Calculated properties

At the HSE06 level, alpha-PbO2-type SnO2 (space group No. 60) shows a calculated bandgap energy of 3.2 eV. As measured, SnO2 (Pbcn) has a band gap of 3.74 eV (film, optical transmission). According to r2SCAN, Zr3B3N (space group No. 164) has a calculated bandgap energy of 0.0 eV. According to HSE06, Ca2LaTaO6 (space group P-1) has a calculated bandgap energy of 5.7 eV. According to G0W0 with spin-orbit coupling, kappa-Ga2O3 (space group Pna21) has a calculated bandgap energy of 5.0 eV. Experimentally, Ga2O3 (Pna21) has a band gap of 4.9 eV (κ). At the r2SCAN level, Cs3AgAl4O8 (space group No. 2) shows a calculated bandgap energy of 3.3 eV. At the r2SCAN+rVV10 level, LiTiPtTl (space group No. 216) shows a calculated bandgap energy of 1.0 eV. According to HSE06, Sr3In2O6 (space group No. 139) has a calculated bandgap energy of 2.3 eV. According to HSE06, Sn2As3P (space group Imm2) has a calculated bandgap energy of 1.4 eV. At the HSE06 level, ScBO3 (space group No. 14) shows a calculated bandgap energy of 6.3 eV. At the HSE06+D3 level, HgB2Se2 (space group No. 166) shows a calculated bandgap energy of 0.5 eV. At the G0W0 with spin-orbit coupling level, ordered ZnSe0.875S0.125 (space group No. 216) shows a calculated bandgap energy of 2.5 eV. At the QSGW level, GeNbCl8 (space group No. 65) shows a calculated bandgap energy of 3.7 eV. At the HSE06+D3 level, As2Te (space group No. 148) shows a calculated bandgap energy of 0.0 eV. At the HSE06 level, Zn3Be2S5 (space group C2) shows a calculated bandgap energy of 4.2 eV. At the r2SCAN level, NaTeO3 (space group R3) shows a calculated bandgap energy of 1.1 eV. According to HSE06, LaBO3 (space group No. 9) has a calculated bandgap energy of 6.2 eV.